DFT results

Formula & Space group & Case & Theory & Remark & Result & measured \\
\hline
scandium aluminum indium oxide ScAl₂InO₆ & Cm & - & hybrid DFT (HSE06) & doubtful: it includes the strain energy of another functional's geometry & alloy formation enthalpy from the Cm parent compounds ScAl₃O₆ and ScIn₃O₆ 29.50 meV atom⁻¹ & - \\
Cu3Au-type PdAu₃ & - & - & DFT (PBEsol) & doubtful & density of states within about 0.4 eV of the Fermi energy 0.336 states/eV per atom & - \\
BiSbI₆ & R3 & 2D form, 2 layers & PBE+D3(BJ) & - & average distance from each atom to its closest neighbor 3.044 angstrom; separation of the outermost nuclei along the surface normal 10.48 angstrom; average spacing between neighboring layers 6.882 angstrom & - \\
YNbO4 & P21 & (100) surface, 5.1 Å film & HSE03 & - & theoretical electronic band gap 3.92 eV & bulk YNbO4 (monoclinic fergusonite, C2/c): band gap = 4.56 eV (powder, 300 K, diffuse reflectance) \\